{"compound": "nitratine (sodium nitrate)", "space_group": "R-3c", "system": "-0.75% (0001) biaxial strain", "method": "PBEsol", "calculated lowest direct bandgap [eV]": 3.295}
{"compound": "Cs2Mn4O9", "space_group": "I-42d", "method": "PBE+U", "a-axis lattice constant [Å]": 5.889, "c-axis length [Å]": 30.00}
{"compound": "Sb4N3F3", "space_group": "C2/m", "method": "PBEsol", "remark": "doubtful", "a-axis lattice constant [Å]": 12.58}
{"compound": "Sc3InAl2N6", "space_group": "Cm", "system": "(001) biaxial strain, ε∥ = +1.5%, ε⊥ = 0", "method": "r2SCAN+D3(BJ)", "remark": "doubtful", "orientationally averaged effective hole mass (harmonic average) [m_e]": 0.659}
{"compound": "Al2NP", "space_group": "R-3m", "system": "uniaxial strain ε = -0.75% along [1-100]", "method": "AM05", "electronic density of states near the Fermi level (within about 0.2 eV) [states/eV per atom]": 0.207, "average Fermi velocity [10⁵ m/s]": 8.217}
{"compound": "L10 PtZn", "system": "-3.6% (001) biaxial strain", "method": "PBEsol", "electronic density of states near the Fermi level (within about 0.2 eV) [states/eV per atom]": 0.243, "average Fermi velocity [10⁵ m/s]": 11.37, "mean biaxial stress (tension positive) [GPa]": -9.304}
{"compound": "BaCuSnO4", "space_group": "I4mm", "system": "at a pressure of 10 GPa", "method": "PBEsol", "relative volume change [%]": -6.461}
{"compound": "Li2PbPAs", "space_group": "P4mm", "method": "PBEsol", "ΔHf [eV atom⁻¹]": -0.09}
{"compound": "2H-WS2", "space_group": "P63/mmc", "system": "+1.5% biaxial strain in the (0001) plane", "method": "GFN1-xTB (tight binding)", "remark": "without LO-TO splitting", "highest optical phonon frequency at Γ [cm⁻¹]": 440, "expt.": "unstrained WS2 (P63/mmc): highest zone-centre phonon 438.3 cm⁻¹ (powder, 300 K, infrared reflectance)"}
{"compound": "Zn4InScO7", "space_group": "P63/mmc", "method": "PBE", "bulk modulus B [GPa]": 134}
{"compound": "dimanganese arsenide", "space_group": "P4/nmm", "system": "magnetic moments reversed on every other (110) plane", "method": "r2SCAN", "remark": "doubtful: it includes the strain energy of another functional's geometry", "energy difference ΔE with respect to the ferromagnetically initialised state [meV per Mn atom]": -84.17}
{"compound": "InGa3O6", "space_group": "R3", "system": "-0.75% uniaxial strain along [0001]", "method": "PBEsol", "electron band mass [m_e]": 0.20}
{"compound": "8H-silicon carbide", "method": "HSE06@PBE", "calculated lowest direct bandgap [eV]": 3.891, "expt.": "SiC (3C, F-43m): smallest direct gap 6.0 eV (298 K)"}
{"compound": "h-magnesium oxide", "space_group": "P63/mmc", "system": "-1.6% (11-20) biaxial strain", "method": "GW (G₀W₀@PBE)", "calculated lowest direct bandgap [eV]": 5.597, "expt.": "unstrained MgO (Fm-3m): band gap 7.67 eV (ground-state structure, not zinc-blende; at Γ)"}
{"compound": "InNbO2S2", "space_group": "P21", "method": "PBEsol", "bulk modulus B [GPa]": 72}
{"compound": "CSi5N8", "space_group": "I-4", "method": "PBEsol", "volume [Å^3/atom]": 8.9}
{"compound": "CoPtGeSi", "space_group": "P21", "method": "PET-OMat-S (machine-learned potential)", "Voigt–Reuss–Hill shear modulus [GPa]": 48.97, "Hill-averaged Young's modulus [GPa]": 133.5, "polycrystalline Poisson's ratio ν (Hill average)": 0.363, "longitudinal sound velocity vl (polycrystalline) [km s⁻¹]": 4.650, "speed of sound (shear waves, polycrystal) [km s⁻¹]": 2.158, "Debye temperature ΘD from the average sound velocity [K]": 300.2}
{"compound": "SrHfS3", "space_group": "P3m1", "method": "WC", "electron band mass [m_e]": 0.78}
{"compound": "TiF2Br2", "space_group": "Cmmm", "method": "PBE+D3(BJ)", "calculated E_gap [eV]": 0.56}
{"compound": "NiPd", "space_group": "Pm-3m", "method": "r2SCAN", "net magnetization [μB/atom]": 0.56}
{"compound": "LaIr5", "space_group": "P6/mmm", "method": "PBEsol", "electronic density of states near the Fermi level (within about 0.2 eV) [states/eV per atom]": 1.260}
{"compound": "Hf2TiCN2", "space_group": "P3m1", "system": "-0.5% (11-20) biaxial strain", "method": "SevenNet-l3i5 (machine-learned potential)", "strain energy [meV/atom]": 0.758, "mean biaxial stress (tension positive) [GPa]": -2.151}
{"compound": "GaAlP2", "space_group": "P3m1", "system": "uniaxial strain ε = -0.8% along [0001]", "method": "PET-MAD-S 1.6 (machine-learned potential)", "strain energy [meV/atom]": 0.730, "uniaxial stress σ (positive in tension) [GPa]": -1.394}
{"compound": "potassium nitrate phase IV", "system": "(001) biaxial strain, ε∥ = +3%, ε⊥ = 0", "method": "HSE06@PBE", "calculated lowest direct bandgap [eV]": 5.049}
{"compound": "MnFeAs", "space_group": "P-62m", "method": "PBE", "largest local spin magnetic moment μ_spin [μ_B]": 3.025, "expt.": "MnFeAs (Cu2Sb type, P4/nmm): ordered moment 3.6 μB (for Mn, M(II) site, mainly Mn)"}
{"compound": "MgGeO2", "space_group": "P4mm", "method": "PBE+D3(BJ)", "ΔHf [eV atom⁻¹]": -1.69}
{"compound": "PbSi3Ge4", "space_group": "P-4m2", "method": "PBEsol", "volume [Å^3/atom]": 23.5}
{"compound": "Sr2MnNiO5", "space_group": "Ima2", "method": "r2SCAN", "largest local spin magnetic moment μ_spin [μ_B]": 3.430}
{"compound": "pyrochlore Tl2Mn2O7", "method": "PBE+U", "a-axis lattice constant [Å]": 10.08, "expt.": "a = 9.891 Å"}
{"compound": "TiNbGe2", "space_group": "Amm2", "method": "PBE", "volume [Å^3/atom]": 16.9}
{"compound": "In2GaAlN4", "space_group": "Pm", "system": "uniaxial strain ε = +1% along [001]", "method": "PBEsol", "strain energy [meV/atom]": 0.759, "uniaxial stress σ (positive in tension) [GPa]": 1.989}
{"compound": "SnGe", "space_group": "P63mc", "system": "-1.6% uniaxial strain along [11-20]", "method": "PBE", "remark": "without LO-TO splitting", "highest optical phonon frequency at Γ [cm⁻¹]": 225}